When ordered CdTe₀.₅Se₀.₅ (Cm, No. 8) is calculated with bond-order (force field), the cell volume per atom is 30.6 Å³ per atom.
When Al₃Ga₂N₈Sc₃ (P3m1, No. 156) is calculated with r2SCAN meta-GGA, the cell volume per atom is 12.2 Å³ per atom.
When C14 Laves phase TiFe2 (P63/mmc) (-3% biaxial strain in the (0001) plane) is calculated with DFT (PBEsol), the cell volume per atom is 11.6 Å³ per atom. In the lab, unstrained TiFe2 (P63/mmc) shows a volume of 13.00 Å³/atom (diffraction).
When MoS₈TaW₂ (P3m1, No. 156) is calculated with GFN1-xTB (tight binding), the cell volume per atom is 17.1 Å³ per atom.
We ran r2SCAN meta-GGA on CdMg₂O₆Zn₃ (Pmmm, No. 47) and found that its cell volume per atom is 10.3 Å³ per atom.
When As₂Ga₂InSb (P3m1, No. 156) is calculated with DFT (PBEsol), the cell volume per atom is 26.5 Å³ per atom.
We ran SevenNet-0 (machine-learned potential) on Ni₃RuSi₈ (Cmmm, No. 65) and found that its cell volume per atom is 13.8 Å³ per atom.
When O₆PbSc₂Sr (P4/mmm, No. 123) (2 GPa) is calculated with DFT (PBE), the cell volume per atom is 14.0 Å³ per atom.
We ran CHGNet 0.3.0 (machine-learned potential) on Ba2CuS3 (P-6) (at 6 GPa) and found that its cell volume per atom is 30.3 Å³ per atom.
When Cd₅S₂SeTe₂ (I4̄m2, No. 119) is calculated with SevenNet-l3i5 (machine-learned potential), the cell volume per atom is 30.7 Å³ per atom.
We ran GFN1-xTB (tight binding) on zinc-blende Si₀.₅Ge₀.₅ (-0.75% isotropic strain within the (001) plane) and found that its cell volume per atom is 23.0 Å³ per atom.
We ran PET-OMat-S+D3(BJ) (machine-learned potential) on ordered W₀.₇₅Mo₀.₂₅Se₂ (Pmm2, No. 25) (+1.2% [010] uniaxial strain) and found that its cell volume per atom is 20.1 Å³ per atom.